Calculated properties

Q: What does r2SCAN give for cubic BeCd3O4 (space group P213) (spin-paired calculation)?
A: The computed direct band gap is 0.33 eV.

Q: What does HSE06 give for monoclinic MgWO4 (magnesium tungstate) (space group C2/m)?
A: The computed direct band gap is 5.89 eV and the computed Eg^SOC is 5.84 eV.
Experimentally, MgWO4 (P2/c) has a band gap of 4.95 eV (77 K, excitation threshold of thermally stimulated luminescence). Experimentally, MgWO4 (wolframite, P2/c) has a band gap of 4.06 eV (direct, optical absorption).

Q: What does r2SCAN give for Na2CaTeBr2 (space group Ibam)?
A: The computed direct band gap is 3.21 eV.

Q: What does HSE06 give for tetragonal BaSe2 (barium diselenide) (space group I4/mcm)?
A: The computed direct band gap is 2.35 eV.

Q: What does HSEsol give for hexagonal Be3SrO4 (space group P-62c)?
A: The computed direct band gap is 5.65 eV, the ρ_calc is 3.74 g cm⁻³ and the energy above the lowest-energy combination of other phases is -6 meV/atom.

Task: estimate the HSE06 result for orthorhombic CdMg2Te3 (space group Pnnm).
Answer: computed direct band gap 2.66 eV and computed Eg^SOC 2.38 eV

Task: estimate the r²SCAN+U result for calcite-type strontium carbonate.
Answer: computed direct band gap 5.47 eV

Q: What does HSE06 give for ilmenite-type zinc metagermanate?
A: The computed direct band gap is 4.68 eV and the computed Eg^SOC is 4.49 eV.

Q: What does HSE06 give for cubic Hg2Sb2O7 (mercury pyroantimonate) (space group Fd-3m)?
A: The computed direct band gap is 1.74 eV.

Task: estimate the r2SCAN result for rhombohedral HgMgSe2 (space group R-3m).
Answer: computed direct band gap 1.69 eV

Q: What does r2SCAN give for tetragonal ZnLa2O4 (space group I4/mmm)?
A: The computed direct band gap is 1.95 eV.

Q: What does HSE06 give for GeO2 (space group P-3m1)?
A: The computed direct band gap is 5.32 eV and the computed Eg^SOC is 5.20 eV.
When GeO2 (rutile, P42/mnm) is measured, the band gap is 4.6 eV and the band gap is 4.68 eV.

Q: What does HSE06+D3 give for rhombohedral Pb2TeI2 (space group R-3m)?
A: The computed direct band gap is 1.91 eV, the computed Eg^SOC is 0.99 eV, the ρ_calc is 7.10 g cm⁻³ and the energy above the lowest-energy combination of other phases is 12 meV/atom.

Task: estimate the HSE06 result for hexagonal BeTe (beryllium telluride) (space group P63mc).
Answer: computed direct band gap 3.70 eV
In the lab, BeTe (F-43m) shows a smallest direct gap of 4.1 eV (298 K).

Task: estimate the HSE06 result for monoclinic MoBa3O6 (space group P21/c).
Answer: computed direct band gap 3.65 eV

Q: What does HSE06 give for monoclinic Sn3Al2PbAg2S8 (space group P21)?
A: The computed direct band gap is 2.52 eV and the computed Eg^SOC is 2.18 eV.

Task: estimate the HSE06 result for orthorhombic InCdNaBr4 (space group Pnma).
Answer: computed direct band gap 3.17 eV and computed Eg^SOC 3.10 eV

Q: What does HSE06 give for triclinic W8Sn2Se13S16 (space group P-1)?
A: The computed direct band gap is 1.45 eV.

Q: What does HSEsol give for rhombohedral Al4SiCN4 (space group R3m)?
A: The computed direct band gap is 4.92 eV, the ρ_calc is 3.31 g cm⁻³ and the energy above the lowest-energy combination of other phases is 23 meV/atom.

Task: estimate the HSE06 result for K2Ba3Hf2O5ClF5 (space group P4/nmm).
Answer: computed direct band gap 5.58 eV

Q: What does HSE06 give for HgF2·H2O (space group P-1)?
A: The computed direct band gap is 3.64 eV and the computed Eg^SOC is 3.54 eV.

Task: estimate the HSE06 result for hexagonal ZnMg6Ca2N6 (space group P63/mmc).
Answer: computed direct band gap 2.65 eV

Task: estimate the HSE06 result for tetragonal Ni5Zn3Mg7O15 (space group I4mm).
Answer: computed direct band gap 3.90 eV, ρ_calc 5.36 g cm⁻³ and energy above the lowest-energy combination of other phases 27 meV/atom

Q: What does HSE06 give for triclinic V5La4Pb6Ba2S22 (space group P-1)?
A: The computed direct band gap is 0.74 eV.